First-principles data

Cd6HfO8 (space group Fm-3m, cubic) was studied in OFR2, where its V/N equals 13.8 Å³ per atom. Ga5InSb7Sc (space group R3m, rhombohedral) was studied in GAM, where its V/N equals 33.5 Å³ per atom. CHf2N2W2 (space group Imm2, orthorhombic) was studied in r2SCAN, where its V/N equals 12.2 Å³ per atom. Within MACE-MPA-0 (machine-learned potential), PdSbTa6 (space group Pm-3, cubic) is found to have a V/N of 17.7 Å³ per atom. Within PBEsol, perovskite AlCTi3 is found to have a V/N of 14.2 Å³ per atom. When CSi (24-layer polytype, R3m) is measured, the volume is 10.37 Å³/atom (diffraction). Within HSE06+D3(BJ), CSi (space group Cmmm, orthorhombic) is found to have a V/N of 14.1 Å³ per atom. GeSi3 (space group P2/m, monoclinic) ((010) plane strained biaxially by -1.5%) was studied in HSE06, where its V/N equals 20.3 Å³ per atom. CuNiZn2 (space group P4/mmm) was studied in r2SCAN, where its V/N equals 12.0 Å³ per atom. Within r2SCAN, Al2AsBi5In4 (space group P3m1, trigonal) is found to have a V/N of 34.7 Å³ per atom. Sc4PSe3 (space group Pm-3m) (-2% biaxial strain in the (111) plane) was studied in WC, where its V/N equals 18.9 Å³ per atom. Hf2SSeTe2 (space group Pm, monoclinic) was studied in BEEF-vdW, where its V/N equals 29.4 Å³ per atom. Within mBEEF, Hf4CoAl (space group I422) is found to have a V/N of 18.2 Å³ per atom. AgAuCuPd (space group P4mm, tetragonal) was studied in HSE06, where its V/N equals 15.5 Å³ per atom. Within PBEsol, CrHf4 (space group I4/m, tetragonal) is found to have a V/N of 19.3 Å³ per atom. Within PBEsol+SOC, GaRhTi (space group P6_3/mmc, hexagonal) is found to have a V/N of 14.3 Å³ per atom. Within TPSS, ScInN2 (space group Pmmn) (at 6 GPa) is found to have a V/N of 11.8 Å³ per atom. Within r²SCAN+D3(BJ)-ATM, Ba2Au2Zn (space group Immm) is found to have a V/N of 29.3 Å³ per atom. In experiments on Ag2Te (P21/c), the volume is 22.58 Å³/atom (295 K, diffraction). Ag2Te (space group P63/mmc) was studied in LDA, where its V/N equals 20.9 Å³ per atom. As measured, NbIrSi (Pnma) has a volume of 14.76 Å³/atom (diffraction). NbIrSi (space group F-43m) was studied in PBEsol, where its V/N equals 17.0 Å³ per atom. As measured, unstrained FePt3 (Pm-3m) has a volume of 14.42 Å³/atom (diffraction). Within HSE06, L12 FePt3 (space group Pm-3m) (+3% uniaxial strain along [110]) (remark: not the ground state) is found to have a V/N of 14.9 Å³ per atom. Within PBEsol, Ba2IN2 (space group C2/c, monoclinic) is found to have a V/N of 25.9 Å³ per atom. As3Ga4InP2 (space group R3m, rhombohedral) ((0001) plane strained biaxially by -1.2%) was studied in r²SCAN+rVV10+SOC, where its V/N equals 22.2 Å³ per atom. infinite-layer CaCuO2 ((100) plane strained biaxially by +3%) was studied in PBEsol, where its V/N equals 12.0 Å³ per atom. Experiment gives MgTe (P63mc) a volume of 33.00 Å³/atom (diffraction). Within r2SCAN, MgTe (space group P4_2/mnm, tetragonal) is found to have a V/N of 35.2 Å³ per atom. MoN2Zn (space group P6_3/mmc, hexagonal) ((10-10) plane strained biaxially by -0.75%) was studied in HSE06, where its V/N equals 9.6 Å³ per atom. Within HSE06, Ba3SeTe2 (space group Immm) is found to have a V/N of 41.3 Å³ per atom. Within PBEsol, AlAuS2 (space group C2/c, monoclinic) ((001) plane strained biaxially by -1.5%) is found to have a V/N of 18.3 Å³ per atom. Within r2SCAN, Ba4OP2 (space group Cmce, orthorhombic) ((001) plane strained biaxially by -0.5%) is found to have a V/N of 31.7 Å³ per atom. Al3In3Mg2 (space group C222, orthorhombic) was studied in PET-OMat-S (machine-learned potential), where its V/N equals 21.3 Å³ per atom. Within r²SCAN+SOC, Cu2CdSnSeTe3 (space group Cm) is found to have a V/N of 28.8 Å³ per atom. C3HfTi2 (space group Immm, orthorhombic) was studied in r²SCAN+SOC, where its V/N equals 11.0 Å³ per atom. Within vdW-DF3-opt2, HfSnPtSe6 (space group R3) (-2.4% biaxial strain in the (0001) plane) is found to have a V/N of 24.0 Å³ per atom.